Computed values

Pb₂SnSb₂Te₆ in R3m, rhombohedral | rev-vdW-DF2 | volume 33.7 Å³/atom
In₄SbBi₃ in Pmma, orthorhombic, applied [100]–[001] shear of +6.75% | DFT (PBE) | shear stress 0.839 GPa
Ti₂ThO₆ in C2/c, monoclinic, +1% strain along [010], no Poisson relaxation | r2SCAN+rVV10 | mean electron mass 3.15 m_e
HFeO₂ in P1̄, triclinic, at 6 gigapascals | DFT-LDA | calculated smallest direct gap 0.442 eV
ordered W₀.₅Mo₀.₅S₂ in P6̄m2, hexagonal, +3.6% strain along [0001], no Poisson relaxation | PBE+D3(BJ) (remark: without LO-TO splitting) | top optical phonon 464 cm-1
Cu in Fm-3m | DFT (PBEsol) | bulk modulus 175 GPa; vs experiment: bulk modulus = 140 GPa (cold-drawn)
Ga₃In₃AsSb₅ in Cm, monoclinic | PET-OMAD-S (machine-learned potential) | lowest optical phonon at the zone centre (negative if imaginary) 33.20 cm⁻¹
cubic perovskite CaHfO3 in Pm-3m | DFT (PBEsol) | mean electron mass 0.47 m_e
σ-Ni₂P₂O₇, (001)-plane biaxial strain: +2% | DFT (PBEsol) (remark: not the ground state) | longest distance from O to its first shell of neighbours 1.569 Å | strain normal to the (001) plane -2.003 %
ordered In₀.₅Ga₀.₅N in P3m1, trigonal, -1% uniaxial strain parallel to [0001] | DFT (PBE) | calculated band gap 0.19 eV; vs experiment: In0.5Ga0.5N (alloy, wurtzite, P63mc): band gap = 1.75 eV (film, 295 K, optical absorption)
ScGe₂GaTe₅ in P3m1, trigonal | DFT-LDA | density of states within about 0.2 eV of the Fermi level 0.413 states/eV per atom
beta-Si₃N₄ | BLYP | mean electron mass 0.51 m_e; vs experiment: Si3N4 (amorphous): electron mass = 0.5 m_e (film, approximate value)
ordered Hf₀.₂₅Zr₀.₇₅O₂ in Cmmm, orthorhombic, at 6 gigapascals | PET-MAD-S 1.6 (machine-learned potential) | volume 10.6 Å³/atom
stannite Cu2ZnGeSe4 in I-42m, +1.5% biaxial strain in the (001) plane | PET-OMAD-S (machine-learned potential) | volume 21.6 Å³/atom; vs experiment: unstrained Cu2ZnGeSe4 (I-42m): volume = 21.73 Å³/atom (diffraction)
WCeSr₂S₆ in P4/mmm, tetragonal, at 8 gigapascals | DFT (PBEsol) (remark: doubtful) | density of states within about 0.2 eV of the Fermi level 0.387 states/eV per atom | largest spin moment on one atom 0.000 μB
ordered YSc₀.₅In₁.₅N₃ in C2, monoclinic, +0.8% uniaxial strain parallel to [001] | r2SCAN meta-GGA (remark: doubtful) | hole mass (harmonic mean over directions) 0.834 m_e